| Formula | Symmetry | System | Theory | Result | measured |
|---|---|---|---|---|---|
| gurimite (barium orthovanadate) | - | - | vdW-DF3-opt1 | volume 15.7 Å^3/atom | volume 15.79 Å³/atom (diffraction) |
| cubic MgYAuGa | F4̄3m | uniaxial strain ∥ [110]: +2% | MACE-MPA-0 (machine-learned potential) | lowest ω_opt(Γ) (< 0 if imaginary) 72.73 cm^-1 | - |